Computed values

Pb4Cd2S3Se3 (C2/m) | MS1 | calculated largest energy gap near the Fermi level: 0.526 eV | calculated gap between the highest occupied and lowest unoccupied levels: 0.526 eV
Cu2ZnGeTe4 (I-42m), vanadium substituting for germanium, 1 in every 5 substituted | r²SCAN (remark: doubtful: the moment doesn't fit the electron count, so bands are partly filled on this k-mesh) | calculated largest energy gap near the Fermi level: 0.242 eV | calculated gap between the highest occupied and lowest unoccupied levels: 0.000 eV
Zr3GeO8 (I-42m), magnesium substituting for zirconium (Mg(Zr)) (8-fold site), 1 in every 6 substituted | HSE | calculated largest energy gap near the Fermi level: 4.783 eV | calculated gap between the highest occupied and lowest unoccupied levels: 0.000 eV | total spin moment ms of the cell: 2 μ_B | maximum site-projected spin moment: 0.297 μ_B
Cd3Zn6Se3AsTe5 (Cm), far pair | r²SCAN | calculated largest energy gap near the Fermi level: 1.023 eV | calculated gap between the highest occupied and lowest unoccupied levels: 0.000 eV
CaYCuTe3 (Cmcm), magnesium substituting for copper (Mg(Cu)), 1 in every 6 substituted | HSE | calculated largest energy gap near the Fermi level: 1.182 eV | calculated gap between the highest occupied and lowest unoccupied levels: 0.000 eV
CdZn3O4 (Pmn21) | DD-r2SCANH | calculated largest energy gap near the Fermi level: 2.500 eV | calculated gap between the highest occupied and lowest unoccupied levels: 2.500 eV; vs measured: CdZn3O4 (alloy, P63mc): band gap 2.46 eV (film, near-band-edge luminescence)
rhombohedral beta-CuCNS, bromine substituting for sulfur (Br(S)), 1 in every 8 substituted | HSE | calculated largest energy gap near the Fermi level: 2.086 eV | calculated gap between the highest occupied and lowest unoccupied levels: 0.000 eV; vs measured: undoped CuCNS (beta, hexagonal (rhombohedral), R3m): band gap 3.6 eV (powder, UV-visible absorption)
ScIn4GaN6 (Cm), neutral indium monovacancy (V(In)) (site 1 of 4), cell size N_atoms = 36 | r2SCAN+D3(BJ) | calculated largest energy gap near the Fermi level: 0.621 eV | calculated gap between the highest occupied and lowest unoccupied levels: 0.621 eV
Ni2SiO4 (Fd-3m), Ag substituting for Si, 1 in 4 | r2SCAN+rVV10 | calculated largest energy gap near the Fermi level: 0.764 eV | calculated gap between the highest occupied and lowest unoccupied levels: 0.000 eV
RaAs2O6 (P-31m), neutral oxygen monovacancy (V(O)), cell size N_atoms = 27 | OFR2 | calculated largest energy gap near the Fermi level: 1.505 eV | calculated gap between the highest occupied and lowest unoccupied levels: 1.505 eV
InPO4 (I41/amd), lead substituting for indium (Pb(In)), 1 in every 8 substituted | HSE | calculated largest energy gap near the Fermi level: 2.228 eV | calculated gap between the highest occupied and lowest unoccupied levels: 1.067 eV | total spin moment ms of the cell: 1 μ_B | maximum site-projected spin moment: 0.321 μ_B; vs measured: undoped InPO4 (orthorhombic, Cmcm): band gap 4.5 eV
In5GaSe4S2 (P3m1), neutral sulfur monovacancy (V(S)) (site 2 of 2), cell size N_atoms = 36 | HSE06+D3(BJ) | calculated largest energy gap near the Fermi level: 1.058 eV | calculated gap between the highest occupied and lowest unoccupied levels: 1.058 eV
V2SiO5 (I41/amd), germanium substituting for silicon (Ge(Si)), 1 in every 4 substituted | r²SCAN | calculated largest energy gap near the Fermi level: 0.247 eV | calculated gap between the highest occupied and lowest unoccupied levels: 0.247 eV
AlAsSe3 (C2/m), neutral aluminum monovacancy (V(Al)), cell size N_atoms = 30 | HSE06+D3(BJ) (remark: doubtful: a hybrid seldom loses a moment, so this one has probably kept a false state from its start) | calculated largest energy gap near the Fermi level: 1.432 eV | calculated gap between the highest occupied and lowest unoccupied levels: 0.000 eV | total spin moment ms of the cell: 0.000 μ_B | maximum site-projected spin moment: 0.001 μ_B
Cs2Al2P2S (C2/m) | HISS | calculated largest energy gap near the Fermi level: 2.904 eV | calculated gap between the highest occupied and lowest unoccupied levels: 2.904 eV
MgZnSi2P4 (I-4) | HSE | calculated largest energy gap near the Fermi level: 2.014 eV | calculated gap between the highest occupied and lowest unoccupied levels: 2.014 eV
Mg3Zn4O7 (C2), fluorine substituting for oxygen (F(O)) (site 3 of 4), 1 in every 14 substituted | HSE | calculated largest energy gap near the Fermi level: 3.084 eV | calculated gap between the highest occupied and lowest unoccupied levels: 0.000 eV
Cs2GeClBr5 (I4mm), tin substituting for germanium (Sn(Ge)), 1 in every 4 substituted | optB88-vdW | calculated largest energy gap near the Fermi level: 2.776 eV | calculated gap between the highest occupied and lowest unoccupied levels: 0.957 eV
In2MnZnF6 (Fm-3m) | BEEF-vdW | calculated largest energy gap near the Fermi level: 2.103 eV | calculated gap between the highest occupied and lowest unoccupied levels: 2.103 eV
In3Al2Sb5 (I-4m2) | HSE | calculated largest energy gap near the Fermi level: 0.919 eV | calculated gap between the highest occupied and lowest unoccupied levels: 0.919 eV
CaB2S4 (Cccm), scandium substituting for calcium (Sc(Ca)), 1 in every 6 substituted | HSE | calculated largest energy gap near the Fermi level: 1.995 eV | calculated gap between the highest occupied and lowest unoccupied levels: 1.148 eV | total spin moment ms of the cell: 1 μ_B | maximum site-projected spin moment: 0.700 μ_B
Rb2SrCaAs2 (P-4m2), neutral strontium monovacancy (V(Sr)), cell size N_atoms = 24 | DD-r2SCANH | calculated largest energy gap near the Fermi level: 0.883 eV | calculated gap between the highest occupied and lowest unoccupied levels: 0.000 eV | total spin moment ms of the cell: 2 μ_B | maximum site-projected spin moment: 0.347 μ_B
CdZn7Te8 (P3m1), In substituting for Zn (site 5 of 7), 1 in 21 | DSH | calculated largest energy gap near the Fermi level: 1.247 eV | calculated gap between the highest occupied and lowest unoccupied levels: 0.186 eV | maximum site-projected spin moment: 0.237 μ_B
KGdPdO3 (C2/m), neutral oxygen monovacancy (V(O)) (next to 1 Pd), cell size N_atoms = 36 | HSE | calculated largest energy gap near the Fermi level: 1.898 eV | calculated gap between the highest occupied and lowest unoccupied levels: 1.898 eV | total spin moment ms of the cell: 42 μ_B | maximum site-projected spin moment: 6.941 μ_B
P2WO8 (C2/m) | DD-r2SCANH | calculated largest energy gap near the Fermi level: 5.073 eV | calculated gap between the highest occupied and lowest unoccupied levels: 5.073 eV
CaAl2O4 (P21/m), tin substituting for calcium (Sn(Ca)), 1 in every 4 substituted | HSE | calculated largest energy gap near the Fermi level: 4.311 eV | calculated gap between the highest occupied and lowest unoccupied levels: 4.311 eV
β-Al2TiO5, boron substituting for aluminum (B(Al)), 1 in every 12 substituted | GW (G0W0@r2SCAN) | calculated largest energy gap near the Fermi level: 5.533 eV | calculated gap between the highest occupied and lowest unoccupied levels: 5.533 eV
HgZn3S4 (P-43m), chlorine substituting for sulfur (Cl(S)), 25% Cl-doped | GGA-PBEsol | calculated largest energy gap near the Fermi level: 0.641 eV | calculated gap between the highest occupied and lowest unoccupied levels: 0.000 eV
CsLi2BiBr6 (R-3), germanium substituting for bismuth (Ge(Bi)), 1 in every 4 substituted | ωB97X (remark: doubtful) | calculated largest energy gap near the Fermi level: 5.077 eV
InAl3N4 (Pm) | HSE06@PBE | calculated largest energy gap near the Fermi level: 3.341 eV | calculated gap between the highest occupied and lowest unoccupied levels: 3.341 eV
Zn8BS9 (Cm), intermediate pair | HSE | calculated largest energy gap near the Fermi level: 3.254 eV | calculated gap between the highest occupied and lowest unoccupied levels: 0.000 eV
Sc3InAl2N6 (C2/m), neutral In-on-Sc antisite (site 2 of 2), 36-atom cell | BEEF-vdW | calculated largest energy gap near the Fermi level: 1.434 eV | calculated gap between the highest occupied and lowest unoccupied levels: 1.434 eV